First-principles data

GGA-PBE gives InGaS3 in R3c, #161 an average volume per atom of 20.8 Å³ per atom.

GGA-PBEsol predicts that an In_Si center (12-fold site) in TiSi2 (titanium disilicide) in C2/c, #15 (1 in 20) has a N(E) within ~0.4 eV of EF of 0.286 states/eV per atom.

GGA-PBEsol predicts that ordered GaP0.25As0.75(010) in Cm, #8 (4.0 Å film) has a surface energy per unit area of 0.58 J m-2.

SevenNet-0 (machine-learned potential) predicts that LaYAl2O6 in R32, #155 (remark: doubtful: the cell and its end members may not have kept one structure) has an energy of mixing ΔE_mix (reference states: LaAlO3 and YAlO3, both in space group R-3c) of 11.87 meV atom⁻¹.

GGA-PBE predicts that the (110) surface of ZrSnS4 in Imma (7.6 Å film) has an IP of 6.17 eV.

MACE-MPA-0 (machine-learned potential) gives SiO2 (silicon(IV) oxide) in Cc, #9 an average volume per atom of 15.8 Å³ per atom. Experiment gives it a volume of 14.65 Å³/atom (diffraction).

GGA-PBEsol gives Fe2PtNi(110) in Pmmm, #47 (6.4 Å film) a workfunction of 5.12 eV.

GGA-PBEsol gives Pb2SeTe in C2/m an average volume per atom of 30.7 Å³ per atom.